Compound & Symmetry & Case & Method & Remark & Result & expt. \\
\hline
Ba$_2$CuZn & P6$_3$/mmc, No. 194 & (10$\bar{1}$0) surface plane, 7.7 Å film & HSE & doubtful: the k-mesh, or the interpolation on it, may be too coarse & density of states within about 0.2 eV of the Fermi level 0.738 states/eV per atom & - \\
LuHCl & - & 2D sheet & HSE & - & calculated widest gap near the Fermi level 3.035 eV; calculated gap between filled and empty levels 0.000 eV & - \\
Ag$_4$Au$_2$Cu & Immm, No. 71 & - & HSE & - & calculated band gap 0.0 eV & - \\
Ba$_2$TiTaO$_6$ & Fm$\bar{3}$m, No. 225 & neutral Ba vacancy defect, 40-atom cell, from the pure elements & LDA & doubtful: it includes the strain energy of another functional's geometry & defect formation energy 4.4 eV & - \\
ZrTaC$_2$ & Pmmn, No. 59 & - & BLYP & doubtful: it includes the strain energy of another functional's geometry & energy of formation -0.8 eV per atom & - \\
Ga5NAs4 & Imm2 & neutral Ga vacancy (next to 2 N), 30-atom cell & r²SCAN & - & density of states within about 0.4 eV of the Fermi level 0.237 states/eV per atom & - \\
MgZn$_3$SeTe$_3$ & Cm, No. 8 & neutral Mg self-interstitial, 32-atom cell & r²SCAN & - & largest shift of a host atom 2.827 Å & - \\
Lu$_4$Se$_3$S & Pm$\bar{3}$m, No. 221 & - & r²SCAN & - & energy of formation -1.8 eV per atom & - \\
K$_2$SiAsP & Ima2, No. 46 & - & revTPSS & - & mean electron mass 0.76 electron masses & - \\
defect chalcopyrite MnGa$_2$Se$_4$ & - & Ge substituting for Ga (site 2 of 2), 10% Ge & RS-DDH & doubtful & calculated widest gap near the Fermi level 0.988 eV & MnGa2Se4 (I-4): optical gap = 2.5 eV (at 298 K, from a Tauc plot of absorption, on a single crystal) \\
NpSe$_3$ & P2$_1$/m, No. 11 & 2D sheet, 1 layer & PBEsol+D4 & - & density of states within about 0.2 eV of the Fermi level 1.609 states/eV per atom; spin polarisation near the Fermi level 100 %; largest spin moment on one atom 3.180 μB & - \\
YB$_2$C$_2$ & I4/mcm, No. 140 & - & optB86b-vdW & - & density of states within about 0.2 eV of the Fermi level 0.171 states/eV per atom & - \\
LaY2Ga6 & P-31m & Ge substituting for Ga, 1 in 18 & LDA & - & density of states within about 0.4 eV of the Fermi level 0.416 states/eV per atom & - \\
Ga$_4$AsSb$_3$ & P$\bar{4}$m2, No. 115 & Si substituting for Ga (next to 2 As and 2 Sb), 1 in 16 & r²SCAN & - & calculated gap between filled and empty levels 0.000 eV & - \\
Pd$_4$Cu$_3$Ga$_2$ & P$\bar{3}$m1, No. 164 & (10$\bar{1}$0) surface plane, 3.6 Å film & GGA-PBEsol & doubtful & work function 4.7 eV & - \\
PtIn$_5$ & I4/mcm, No. 140 & neutral In vacancy defect (10-fold site), 24-atom cell, Pt-rich & optPBE-vdW & doubtful: it includes the strain energy of another functional's geometry & defect formation energy -0.3 eV & - \\